* BeSiO3 (Aem2), temperature: 300: r2SCAN r2SCAN-BTE phonon thermal conductivity at 300 K, maximised over all directions 43.58 W/m·K, κL (avg., isotopically pure, 300 K, r2SCAN-BTE) 35.44 W/m·K, four-phonon contribution to the total scattering rate of heat-carrying phonons at 300 K (BTE, r2SCAN) 8.3 %, phonon mean free path at 50% cumulative lattice thermal conductivity at 300 K (BTE, r2SCAN) 121.7 nm, κL along a at 300 K (BTE, r2SCAN) 27.03 W/m·K, r2SCAN lattice thermal conductivity κL in the b direction at 300 K from the phonon Boltzmann equation 35.27 W/m·K
* AlZr2S4 (Fd-3m): r2SCAN net spin moment 0.00 μB per atom
* KNaHF (R3m): r2SCAN density 2.08 g/cm^3, energy relative to competing phases 49 meV atom⁻¹, cohesive energy per atom 2.86 eV per atom
* CsAlSb4 (Pnma), (2 0 3)-oriented surface: r2SCAN+rVV10 (remark: may be polar) surface energy 0.56 J/m^2
* ZnGaON (Pmc2_1): r2SCAN rigidity modulus 66 GPa, Young's modulus of elasticity 175 GPa
* Tb3PSe2 (Immm): r2SCAN energy width ΔE of the transparent range above the lowest plasmon resonance 0.30 eV, hyperbolic bandwidth 0.00 eV, CIE 1976 a,b chroma 33, CIE L* 46, CIELAB a* 33, CIE b* -4
* Sc2SiSe (Cmcm): r2SCAN ΔHf -1.37 eV per atom
* SrAg2SiSe4 (I-42m): revTPSS net spin moment 0.00 μB per atom
* LiIn2Ga4 (Fmmm), (3 3 1)-oriented surface: r2SCAN surface energy 0.54 J/m^2
* NaBaHgBi (F-43m), temperature: 300, bands: hse06, carriers: holes, doping: 19: AMSET without the carriers' screening of phonons (r2SCAN's bands fitted to HSE06's, with spin-orbit coupling) AMSET-calculated p-type power factor maximized over carrier concentration at 300 K 61.6 μW/(cm K²), maximum p-type power factor along the best axis at 300 K from AMSET 61.6 μW/(cm K²), AMSET p-type PF_best/PF_worst at 300 K and the optimal doping for the best axis 1.0, maximum p-type thermoelectric figure of merit at 300 K (assumed κL) 1.05
* Cr3Rh2O12 (Pbcn): r2SCAN+U with independent particles and r2SCAN+U's gap, at long wavelengths independent-particle birefringence Δn in the long-wavelength limit 0.224, zero-frequency IPA refractive index n(0) 3.05
* Ag3AuIn2Ga2Te8 (P2): AMSET without the carriers' screening of phonons (r2SCAN's bands fitted to HSE06's, with spin-orbit coupling) AMSET-calculated hole mobility μh at 900 K 29 cm2/V·s, AMSET-calculated p-type power factor maximized over carrier concentration at 900 K 16.1 μW/(cm K²), S (AMSET, p = 10¹⁹ cm⁻³, T = 900 K) 396 μV/K, maximum p-type thermoelectric figure of merit at 900 K (assumed κL) 0.94, AMSET hole mobility along the second-best axis at 900 K 29 cm2/V·s, polar optical phonon scattering rate of holes in the pure crystal at 900 K 93.8 per ps
* LiZn2AlS4 (I-4), (1 0 0)-oriented surface: r2SCAN surface energy 0.94 J/m^2
* NiRh3O6 (R3), double counting: fixed, bands: r2scan, kelvin: 600: r2SCAN+DMFT at 600 K with a fixed double counting, paramagnetic, with an assumed rate for phonons paramagnetic ρ_DMFT(600 K) 502 micro-ohm cm
* θ-CuGa2: r2SCAN+rVV10 rigidity modulus 49 GPa, Young's modulus of elasticity 127 GPa
* K2HgCdSb2 (P-6m2): r2SCAN+rVV10 rigidity modulus 17 GPa, Young's modulus of elasticity 42 GPa
* Mo2Si2P5 (R3m), spin-orbit: if heavy: isotropic Eliashberg theory in r2SCAN superconducting transition temperature from isotropic Eliashberg theory 0.0 K
* Ba3FeMo2O9 (P4/mmm), wavelength: 555, thickness: 200: r2SCAN, for the best-conducting or the mean polarisation (remark: above a zero of ε1 at 0.60 eV that is too damped to count) lowest plasmon energy ħω_p (highest-conductivity or averaged polarization) 1.76 eV
* (HXe)(BO) (R3m): HSE06 calculated bandgap energy 3.33 eV
* GaGe2Si2As (P212121): r2SCANh (remark: without LO-TO splitting) ω_max(Γ) 414 1/cm
* HfTiSn2O6 (R3m), gap: G0W0: the Bethe-Salpeter equation (on r2SCAN's bands, from G0W0's gap) calculated optical gap (first bright exciton, based on the G₀W₀ band gap) 3.31 eV
* Ti10Ta5C12 (P31m): r2SCAN, intrinsic part, bands filled at 300 K σSH (r2SCAN) -605 ħ/e S/cm
* Sc2O2S (P-3m1): HSE06 calculated bandgap energy 3.17 eV
* KCuFe(PO4)2 (P21/c): r2SCAN+U with independent particles and r2SCAN+U's gap difference in optical absorption threshold between polarizations 0.01 eV, high-frequency dielectric constant ε∞ in the independent-particle approximation 3.53, α(589 nm) 2.70 per μm, theoretical maximum solar cell efficiency for a film 30 nm thick 6.1 %
* Sb2TeSe2 (P-3m1): r2SCAN+rVV10 bulk modulus B 33 GPa
* CsHf3Bi5 (P6/mmm), spin-orbit: if heavy: Ziman's formula (on r2SCAN's electron-phonon coupling, with PBEsol's spin-orbit correction) d ln ρe-ph/dT at T = 300 K (r2SCAN, SOC-corrected where applicable) 0.341 % per K
* CaTc2Ge2 (I4/mmm): r2SCAN density 6.88 g/cm^3, energy relative to competing phases 55 meV atom⁻¹, cohesive energy per atom 4.82 eV per atom, D(EF) 0.53 per eV per atom
* BeGaNS (R3m): r2SCAN electronic contribution to the dielectric constant from r2SCAN 5.62
* ordered Mg0.5Zn0.5O (P-4m2): r2SCAN calculated direct band gap 2.52 eV [expt.: Mg0.5Zn0.5O (alloy, P63mc): band gap = 4.5 eV (film)]
* LiGa2Al (P4/mmm), (1 1 1)-oriented surface: r2SCAN surface energy 0.68 J/m^2
* Bi6GeTe9I2 (P-3m1): r2SCAN+rVV10 rigidity modulus 16 GPa, Young's modulus of elasticity 40 GPa
* TiGeO4 (P2_1/c): r2SCAN net spin moment 0.00 μB per atom